First-principles data

Calculations on Mn3Fe3Co2Ni2 [P4mm] ((001) plane strained biaxially by -1.5%) with DFT-PBEsol (remark: doubtful) yield a mean atomic volume of 10.2 Å³/atom.

With GW (G0W0 from r2SCAN), we obtain for ScGe2SbTe5 [P3m1] ((0001) plane strained biaxially by +1%) a computed minimum direct band gap of 0.618 eV.

When KCuSe (P63/mmc) is measured, the volume is 24.06 Å³/atom (diffraction). With PET-MAD-S 1.6 (machine-learned potential), we obtain for KCuSe [P63/mmc] a mean atomic volume of 24.3 Å³/atom.

Calculations on NdCu2BiO2Se2 [P4mm] with DFT-PBEsol yield a maximum site-projected spin moment of 2.939 μB.

With SOGGA, we obtain for Sr2SiGeH12 [R-3m] ((0001) plane strained biaxially by +1.2%) (remark: doubtful) a hole effective mass (harmonic mean over directions) of 0.598 m₀.

With hybrid DFT (HSE06), we obtain for SrYAuS3 [C2/m] a computed band gap of 0.85 eV.

Calculations on Na2H4InO4Cl [P4/nmm] with hybrid DFT (HSE06) yield a computed minimum direct band gap of 5.269 eV.

With hybrid DFT (HSE06), we obtain for CaGa2SiO6 [Cc] an average first-shell bond length around the Ga site of 1.942 angstrom.